When Mg2HfTiO6 (R-3) is calculated with r²SCAN+U, the volume is 10.9 Å³/atom.
When Lu2Y5N6F2 (#166) is calculated with r²SCAN+rVV10, the volume is 14.0 Å³/atom.
We ran HSE06 on Ho8Ga15Sb (#187) and found that its volume is 20.9 Å³/atom.
Experiment gives As4S3 (Pnma) a volume of 26.08 Å³/atom (diffraction). We ran HSE06+D3 on As4S3 (tetraarsenic trisulfide) (#62) and found that its volume is 24.3 Å³/atom.
Measurements on Na2SrGeS4 (R3c) find a volume of 23.15 Å³/atom (296 K, diffraction). We ran HSEsol on Na2SrGeS4 (Fmm2) and found that its volume is 22.0 Å³/atom.
In the lab, CdSO4 (Pmn21) shows a volume of 12.12 Å³/atom (diffraction). We ran HSE06 on CdSO4 (cadmium sulfate) (#63) and found that its volume is 13.4 Å³/atom.
We ran r²SCAN+U on Mn2Si3O(PO4)6 (#148) and found that its volume is 12.5 Å³/atom.
When Ru2Be (#164) is calculated with r2SCAN, the volume is 12.2 Å³/atom.
We ran r2SCAN on Y2ScTiGe2 (#49) and found that its volume is 22.2 Å³/atom.
When ScMn6Sn7 (R3m) is calculated with r2SCAN, the volume is 20.1 Å³/atom.
When La4NiAu3Pb4 (#215) is calculated with r2SCAN, the volume is 28.3 Å³/atom.
We ran r2SCAN on Co2MnFeS4 (I-4) and found that its volume is 18.9 Å³/atom.
We ran r2SCAN on Ni9Au2O13 (#6) and found that its volume is 10.2 Å³/atom.
When HfCd (P4/nmm) is calculated with r2SCAN, the volume is 21.3 Å³/atom.
Experimentally, GeO2 (P42/mnm) has a volume of 9.23 Å³/atom (diffraction). We ran r2SCAN on GeO2 (germanium dioxide) (#61) and found that its volume is 9.7 Å³/atom.
We ran r²SCAN+U on Cu2VO3 (#49) and found that its volume is 14.1 Å³/atom.